Simulation summary

PBEsol gives BaO₆BrCl in Cc (+2.4% biaxial strain in the (010) plane, other dimensions held) (remark: doubtful) a hole conductivity effective mass (directional harmonic mean) of 5.573 mₑ.
PBEsol+D3(BJ) predicts that ordered Mg₀.₄Zn₀.₆O in Cm (+4.5% shear strain between [010] and [001]) has a hole conductivity effective mass (directional harmonic mean) of 0.769 mₑ.
LAK predicts that Mg₂Bi₂O₇ in C2/m (remark: doubtful) has a hole conductivity effective mass (directional harmonic mean) of 1.508 mₑ.
PBE+D3(BJ) predicts that InGa₅Se₄S₂ in Cm (+3.6% biaxial strain in the (100) plane, other dimensions held) has a hole conductivity effective mass (directional harmonic mean) of 0.224 mₑ, a strain energy of 15.10 meV atom⁻¹ and an avg. in-plane stress (+ = tension) of 2.613 GPa.
rSCAN gives GaAlSb2 in Cm (+6.75% shear strain between [100] and [010]) a hole conductivity effective mass (directional harmonic mean) of 0.109 mₑ.
PBEsol gives InBGaAl2N5 in R3m a hole conductivity effective mass (directional harmonic mean) of 0.648 mₑ.
PBEsol gives ordered Si₀.₇₅Ge₀.₂₅O₂ in R3̄ (+3% biaxial strain in the (0001) plane, other dimensions held) a hole conductivity effective mass (directional harmonic mean) of 1.246 mₑ, a strain energy of 25.94 meV atom⁻¹ and an avg. in-plane stress (+ = tension) of 17.10 GPa.
rev-vdW-DF2 gives WCrSe₄ in P6̄m2 a hole conductivity effective mass (directional harmonic mean) of 1.427 mₑ, a shear modulus (VRH average) of 35.17 GPa, an E_VRH of 85.18 GPa, an elastic tensor component C11 of 178.8 GPa and an elastic tensor component C12 of 42.28 GPa.
PBE predicts that Tl5RbCl5Br in Pmmm (-1.6% biaxial strain in the (001) plane) has a hole conductivity effective mass (directional harmonic mean) of 0.493 mₑ, a strain energy of 1.545 meV atom⁻¹ and an avg. in-plane stress (+ = tension) of -0.439 GPa.
PW91 gives a sheet of CPH6F a hole conductivity effective mass (directional harmonic mean) of 3.221 mₑ.
PBEsol predicts that GaAlBN3 in P3m1 (at 5 GPa) has a hole conductivity effective mass (directional harmonic mean) of 0.579 mₑ.
PBE gives HfSiN₂O in Cm a hole conductivity effective mass (directional harmonic mean) of 1.452 mₑ.
PBEsol gives ordered AlP₀.₅As₀.₅ in R3m a hole conductivity effective mass (directional harmonic mean) of 0.277 mₑ, a shear modulus (VRH average) of 42.49 GPa, an E_VRH of 108.1 GPa, an elastic tensor component C11 of 144.2 GPa and an elastic tensor component C12 of 51.21 GPa.
r2SCAN gives delta-GaSe (+1% uniaxial strain along [11-20]) a hole conductivity effective mass (directional harmonic mean) of 0.303 mₑ. In the lab, GaSe (P63mc) shows a hole mass of 2.16 m_e (film, 1 layer, in the basal plane, room-temperature ARPES).
LDA predicts that a nanosheet of HfPtS₂Se₂ (+3.2% biaxial strain in its plane) (remark: doubtful) has a hole conductivity effective mass (directional harmonic mean) of 0.373 mₑ.
PBEsol gives In₂Ga₂Al₃P₇ in I4̄m2 (-3% uniaxial strain along [001]) a hole conductivity effective mass (directional harmonic mean) of 0.388 mₑ, a strain energy of 4.548 meV atom⁻¹ and a uniaxial normal stress (compression negative) of -2.134 GPa.
PBE predicts that cubic CsPbF₃ (remark: doubtful) has a hole conductivity effective mass (directional harmonic mean) of 0.337 mₑ.
MS2 predicts that MnBr₂ in C2/m (+1.6% biaxial strain in the (001) plane, other dimensions held) (remark: doubtful) has a hole conductivity effective mass (directional harmonic mean) of 1.472 mₑ.
WC gives ZnTe (+1.2% biaxial strain in the (001) plane) a hole conductivity effective mass (directional harmonic mean) of 0.152 mₑ. Measurements on unstrained ZnTe (zincblende, F-43m) find a hole mass of 0.65 m_e.
PBE predicts that alpha-Si₃N₄ (+0.8% biaxial strain in the (10-10) plane) (remark: doubtful) has a hole conductivity effective mass (directional harmonic mean) of 1.458 mₑ.
PBE gives LaInO₃ in P3m1 (remark: doubtful) a hole conductivity effective mass (directional harmonic mean) of 1.639 mₑ.
PBEsol gives CuCrO₂ in C2/m (remark: doubtful) a hole conductivity effective mass (directional harmonic mean) of 2.578 mₑ.
WC predicts that a nanosheet of GeTe has a hole conductivity effective mass (directional harmonic mean) of 0.071 mₑ.
PBE predicts that RbAgI₂ in P3̄m1 has a hole conductivity effective mass (directional harmonic mean) of 1.008 mₑ.